{"compound": "monoclinic MnAgO2", "space_group": "P2/c", "method": "r2SCAN", "remark": "doubtful", "volume [Å³ per atom]": 12.1}
{"compound": "monoclinic molybdenum diarsenide (MoAs2)", "space_group": "C2/m", "system": "+4.5% axial strain in the [001] direction", "method": "r2SCAN+D3(BJ)", "volume [Å³ per atom]": 17.0, "measured": "unstrained MoAs2 (C2): volume 16.77 Å³/atom (diffraction)"}